gamma2-AuZn3: calculated and measured properties

Volume
- calculated, r2SCAN meta-GGA: 15.12 Å³/atom
- measured: 15.43 Å³/atom (diffraction)

Band gap
- calculated, r2SCAN meta-GGA: 0.00 eV
- measured: 0 eV (primitive cubic, a metal, no gap)

Formation energy
- calculated, r2SCAN meta-GGA: -0.18 eV/atom
- measured: -93.8 kJ/mol, or -0.243 eV/atom (formation enthalpy, 298 K)